rhombohedral IrLa8Se4S3 [No. 166] | r2SCAN+rVV10 | volume 27.1 Å³/atom
rhombohedral TiAc2P2N6 [No. 166] | DFT-r2SCAN | volume 13.2 Å³/atom
monoclinic AgAs2O6 [No. 15] | DFT-r2SCAN | volume 14.2 Å³/atom
tetragonal MoSb4O12 [No. 139] | r2SCAN+U | volume 12.6 Å³/atom
hexagonal V3FeS6 [No. 182] | DFT-r2SCAN | volume 16.2 Å³/atom
tetragonal ZnCu4Ni15 [No. 123] | DFT-r2SCAN | volume 10.8 Å³/atom
Sc4Pd3 [R-3m] | DFT-r2SCAN | volume 19.7 Å³/atom
orthorhombic Al3Zn5Ca2 [No. 72] | DFT-r2SCAN | volume 19.1 Å³/atom
rhombohedral RuTi3S6 [No. 148] | DFT-r2SCAN | volume 17.1 Å³/atom
triclinic C15H11NO3S [No. 2] | r2SCAN+rVV10 | volume 10.3 Å³/atom
alpha″-Cd3As2 [P42/nmc] | r2SCAN+rVV10 | volume 25.6 Å³/atom [measured: Cd3As2 (I41/acd): volume 25.36 Å³/atom (100 K, diffraction)]
hexagonal IrAuS2 [No. 194] | DFT-r2SCAN | volume 19.2 Å³/atom
tetragonal RuVTa [No. 129] | DFT-r2SCAN | volume 14.9 Å³/atom
monoclinic ZnTlKI4 [No. 11] | r2SCAN+rVV10 | volume 39.2 Å³/atom
Ru5ZnAl6 [Immm] | DFT-r2SCAN | volume 13.4 Å³/atom
monoclinic Rh4La4O11 [No. 6] | DFT-r2SCAN | volume 13.0 Å³/atom
triclinic IBr3Cl [No. 1] | r2SCAN+rVV10 | volume 34.3 Å³/atom
Rh5PdPt6 [Immm] | DFT-r2SCAN | volume 14.7 Å³/atom
Rb2NaCdF6 [Fm-3m] | DFT-r2SCAN | volume 16.5 Å³/atom
orthorhombic Au4Pd3Sc [No. 71] | DFT-r2SCAN | volume 16.6 Å³/atom
tetragonal La2SrSbN [No. 123] | r2SCAN+rVV10 | volume 26.3 Å³/atom
monoclinic (N2H6)Br2·2H2O [No. 14] | r2SCAN+rVV10 | volume 10.2 Å³/atom [measured: volume 10.50 Å³/atom (223 K, diffraction)]
rhombohedral VPdS2 [No. 160] | DFT-r2SCAN | volume 15.7 Å³/atom
Cs2CdZn3F12 [R-3m] | DFT-r2SCAN | volume 16.1 Å³/atom